First-principles data

r²SCAN0 predicts that ZrSnS₃Se (space group No. 44) has a computed maximum gap around the Fermi energy of 1.557 eV and a computed highest occupied to lowest unoccupied eigenvalue gap of 1.557 eV.
LDA+U gives In on the Mg site in wolframite-type magnesium tungsten oxide (sublattice concentration 1/4) a computed maximum gap around the Fermi energy of 3.062 eV and a computed highest occupied to lowest unoccupied eigenvalue gap of 0.000 eV. In experiments on undoped MgWO4 (wolframite, monoclinic, P2/c), the band gap is 4.06 eV.
r²SCAN+rVV10 predicts that CdSiN₂ (space group No. 33) has a computed maximum gap around the Fermi energy of 1.996 eV and a computed highest occupied to lowest unoccupied eigenvalue gap of 1.996 eV.
PBEsol gives LuAlB₂O₆ (space group No. 148) a computed maximum gap around the Fermi energy of 5.747 eV and a computed highest occupied to lowest unoccupied eigenvalue gap of 5.747 eV.
r²SCAN+D3(BJ) gives Sb₂Se₂Te (space group No. 166) a computed maximum gap around the Fermi energy of 0.643 eV and a computed highest occupied to lowest unoccupied eigenvalue gap of 0.643 eV.
PBEsol gives neutral interstitial Ar in ordered Ba₀.₇₅Ca₀.₂₅Te (space group No. 13) (32-atom host supercell) a computed maximum gap around the Fermi energy of 1.340 eV and a computed highest occupied to lowest unoccupied eigenvalue gap of 1.340 eV.
r²SCAN+rVV10 gives Hg on the Ga site (site 2 of 4) in Ga₄Al₄TeSe₇ (space group No. 156) (sublattice concentration 1/16) (remark: doubtful: the moment doesn't fit the electron count, so bands are partly filled on this k-mesh) a computed maximum gap around the Fermi energy of 0.977 eV and a computed highest occupied to lowest unoccupied eigenvalue gap of 0.000 eV.
HSE06 predicts that Rb₂CdCl₂Br₂ (space group No. 139) has a computed maximum gap around the Fermi energy of 4.075 eV and a computed highest occupied to lowest unoccupied eigenvalue gap of 4.075 eV.